Computed values

* Mn3SiC (space group Cmcm): r²SCAN largest atomic moment 2.42 μB, magnetisation 1.58 T, size of the spin polarisation at Fermi level 37 %, lead of parallel spins over the best other order 55 meV per magnetic atom
* BaGdAgTe3 (space group Cmcm): r²SCAN (remark: the magnetic order is undecided) largest atomic moment 7.02 μB, magnetisation 0.00 T, lead of parallel spins over the best other order 0.0 meV per magnetic atom
* CrNi15Sb4 (space group P21/m): r²SCAN largest atomic moment 2.82 μB, magnetisation 0.00 T, size of the spin polarisation at Fermi level 0.00 %, lead of parallel spins over the best other order -25 meV per magnetic atom
* La9Ni5O19 (space group Pmma): r²SCAN largest atomic moment 1.47 μB, magnetisation 0.00 T, size of the spin polarisation at Fermi level 0.00 %, lead of parallel spins over the best other order -74 meV per magnetic atom
* Na2Ni2B12O21 (space group C2/c): r²SCAN largest atomic moment 1.67 μB, magnetisation 0.00 T, lead of parallel spins over the best other order -3 meV per magnetic atom
* Ca2CoGe2O7 (space group P-421m): HSE06 largest atomic moment 2.50 μB, magnetisation 0.00 T, lead of parallel spins over the best other order -2 meV per magnetic atom
* Cu3MgNi4V16O48 (space group C2): HSE06 (remark: the magnetic order is undecided) largest atomic moment 1.71 μB, magnetisation 0.13 T, lead of parallel spins over the best other order 0.0 meV per magnetic atom
* PdPt3 (space group I4/mmm): r²SCAN largest atomic moment 0.47 μB, magnetisation 0.28 T, size of the spin polarisation at Fermi level 26 %, lead of parallel spins over the best other order 5 meV per magnetic atom
* Fe4Co (space group I4/mmm): r2SCAN+rVV10 largest atomic moment 2.88 μB, magnetisation 2.53 T, size of the spin polarisation at Fermi level 37 %, lead of parallel spins over the best other order 152 meV per magnetic atom
* CuSe6Br2 (space group P-1): r²SCAN largest atomic moment 0.40 μB, magnetisation 0.00 T, lead of parallel spins over the best other order -8 meV per magnetic atom
* TiCoNi2 (space group Cmcm): r²SCAN largest atomic moment 1.25 μB, magnetisation 0.25 T, size of the spin polarisation at Fermi level 69 %, lead of parallel spins over the best other order 67 meV per magnetic atom
* Sr9Sn3N2 (space group P-3m1): r²SCAN largest atomic moment 0.02 μB, magnetisation 0.02 T, size of the spin polarisation at Fermi level 25 %
* MgCo (space group Fd-3m): r²SCAN largest atomic moment 1.99 μB, magnetisation 0.61 T, size of the spin polarisation at Fermi level 51 %, lead of parallel spins over the best other order 74 meV per magnetic atom
* Ba2Fe2OS2F2 (space group I4/mmm): r2SCANh largest atomic moment 3.34 μB, magnetisation 0.00 T, lead of parallel spins over the best other order -39 meV per magnetic atom
* Fe5Al4Si (space group P4/mmm): r²SCAN largest atomic moment 2.56 μB, magnetisation 0.26 T, size of the spin polarisation at Fermi level 22 %, lead of parallel spins over the best other order -42 meV per magnetic atom
* Lu3PbC2 (space group P63/mmc): r²SCAN (remark: the magnetic order is undecided) largest atomic moment 0.16 μB, magnetisation 0.05 T, size of the spin polarisation at Fermi level 51 %
* DyZrSb (space group I4/mmm): r²SCAN (remark: 4f moments left out; the magnetic order is undecided) largest atomic moment 0.23 μB, magnetisation 0.00 T, size of the spin polarisation at Fermi level 0.00 %, lead of parallel spins over the best other order -2 meV per magnetic atom [measured: ordered moment 4.6 μB (powder, for Dy, 2 K, neutron diffraction)]
* SrV4O10 (space group P-1): HSE06 (remark: the magnetic order is undecided) largest atomic moment 0.69 μB, magnetisation 0.12 T, lead of parallel spins over the best other order 0.0 meV per magnetic atom
* Sc3AsTe (space group P21/m): r2SCAN+rVV10 (remark: the magnetic order is undecided) largest atomic moment 0.22 μB, magnetisation 0.00 T, size of the spin polarisation at Fermi level 0.00 %, lead of parallel spins over the best other order -3 meV per magnetic atom
* FeGa2F9 (space group P-3c1): r2SCAN+rVV10 largest atomic moment 4.05 μB, magnetisation 0.00 T, lead of parallel spins over the best other order -2 meV per magnetic atom
* Ca3La2Ag3NbF18 (space group Pm): r²SCAN (remark: the magnetic order is undecided) largest atomic moment 1.01 μB, magnetisation 0.06 T, lead of parallel spins over the best other order 0.0 meV per magnetic atom
* Sr7CoTi6Ir2O24 (space group P1): HSE06 (remark: the magnetic order is undecided) largest atomic moment 2.57 μB, magnetisation 0.02 T, lead of parallel spins over the best other order -3 meV per magnetic atom
* Ta7Cr (space group R-3m): r²SCAN largest atomic moment 2.65 μB, magnetisation 0.00 T, size of the spin polarisation at Fermi level 0.00 %, lead of parallel spins over the best other order -155 meV per magnetic atom
* hollandite-type MnO2: r2SCAN+U largest atomic moment 2.59 μB, magnetisation 0.00 T, lead of parallel spins over the best other order -21 meV per magnetic atom [measured: MnO2 (rutile, P42/mnm): ordered moment 2.34 μB (for Mn, neutron scattering)]
* MnMo2S4 (space group C2/m): r2SCAN+rVV10 largest atomic moment 4.11 μB, magnetisation 0.00 T, lead of parallel spins over the best other order -120 meV per magnetic atom
* Y5Al3 (space group P63/mcm): r²SCAN (remark: the magnetic order is undecided) largest atomic moment 0.11 μB, magnetisation 0.02 T, size of the spin polarisation at Fermi level 11 %, lead of parallel spins over the best other order 4 meV per magnetic atom
* MoMnAs2 (space group Pmn21): r²SCAN largest atomic moment 3.38 μB, magnetisation 0.55 T, size of the spin polarisation at Fermi level 9 %, lead of parallel spins over the best other order 139 meV per magnetic atom
* Ti5TaC3 (space group C2/m): r²SCAN largest atomic moment 0.04 μB, magnetisation 0.02 T, size of the spin polarisation at Fermi level 10 %
* Fe5SiB2 (space group I4/mcm): revTPSS largest atomic moment 2.09 μB, magnetisation 1.38 T, size of the spin polarisation at Fermi level 34 %, lead of parallel spins over the best other order 24 meV per magnetic atom [measured: saturation moment per atom 1.169 μB (tetragonal Cr5B3-type, powder, 10 K, M(H) magnetisation)]
* pyrochlore Lu2V2O7 (space group Fd-3m): r2SCAN+U largest atomic moment 0.84 μB, magnetisation 0.19 T, lead of parallel spins over the best other order 6 meV per magnetic atom [measured: ordered moment 0.97 μB (powder, for V, 5 K, SQUID saturation moment per V), net moment 0.176 μB/atom (at 5 K, by magnetisation measurements, on a polycrystal)]
* LiMg3VO5 (space group Cm): r2SCAN+U+rVV10 largest atomic moment 1.52 μB, magnetisation 0.00 T, lead of parallel spins over the best other order -24 meV per magnetic atom
* NiSeO4 (space group Cmcm): r²SCAN largest atomic moment 1.66 μB, magnetisation 0.00 T, lead of parallel spins over the best other order -21 meV per magnetic atom